EAM (force field) predicts that gamma-CuTi in P4/nmm has an average volume per atom of 14.8 A^3/atom. Experiment gives CuTi (P4/nmm) a volume of 14.22 Å³/atom (diffraction). HSE06 gives NiCo₄RhIr₂ in P4/mmm a magnetic moment per atom of 1.50 μB/atom. DD-r²SCANH predicts that B₂SbAs in P4̄m2 has a computed lowest direct bandgap of 1.135 eV. MEAM (force field) gives NiMn₅ in Amm2 (+3% uniaxial strain parallel to [010]) a strain-induced change in total energy of 4.027 meV per atom and a uniaxial stress σ (positive in tension) of 3.333 GPa. r2SCAN predicts that TlGaFe₆ in P4/mmm has a density ρ of 9.544 g cm⁻³, an average distance from each atom to its closest neighbor of 2.589 Å, a cell parameter a of 3.807 Å, a lattice parameter c of 7.315 Å and an average Tl-site bond length (12 nearest neighbors) of 2.715 Å. PET-MAD-S 1.6 (machine-learned potential) predicts that PaRu2In in Fm-3m (+1.6% biaxial strain in the (001) plane) (remark: without LO-TO splitting) has a highest phonon wavenumber at q = 0 (without LO–TO splitting) of 167 cm⁻¹. HSE06 gives hexagonal palladium silicide a computed band gap of 0.00 eV. As measured, it has a band gap of 0 eV (a metal, no gap). rVV10 predicts that C₈H₆O₄S₂W in P1̄ (at 3 GPa) (remark: doubtful: the cell isn't fully relaxed) has an average volume per atom of 11.3 A^3/atom. Measurements on C8H6O4S2W (P-1) at ambient pressure find a volume of 13.60 Å³/atom (100 K, diffraction). MACE-MPA-0 (machine-learned potential) gives PtPd₂CoTe₆ in R3̄ a formation energy of -0.30 eV/atom. PBEsol gives Fe3RuNi8 in C2/m a formation energy of -0.01 eV/atom. PBEsol gives chalcopyrite cadmium tin phosphide (-2% biaxial strain parallel to (100)) a directional harmonic mean hole mass ⟨1/mh*⟩⁻¹ of 0.093 m₀, a strain-induced change in total energy of 5.626 meV per atom and an average of the two in-plane principal stresses (tension taken as positive) of -1.759 GPa. LDA predicts that GaIn₄B₂N₇ in Imm2 (remark: doubtful: it includes the strain energy of another functional's geometry) has a formation energy of -0.46 eV/atom. r²SCAN+rVV10 gives Sn₅S₇ in P3̄m1 (-0.8% biaxial strain parallel to (0001)) a cell parameter a of 3.840 Å, a lattice parameter c of 21.65 Å, a density ρ of 4.912 g cm⁻³, an average distance from each atom to its closest neighbor of 2.658 Å, a minimum first-shell distance around Sn of 2.601 Å and a largest Sn–ligand distance in the first coordination shell of 2.921 Å. HSE06 gives Ca₃BaO₄ in Pm3̄m a formation energy of -2.76 eV/atom. HSE06 predicts that Ca2LaCuSe4 in Cmmm has an average volume per atom of 25.5 A^3/atom. SCAN+rVV10 predicts that Li₄BaAs₂ in R3̄m has a directional harmonic mean hole mass ⟨1/mh*⟩⁻¹ of 0.432 m₀.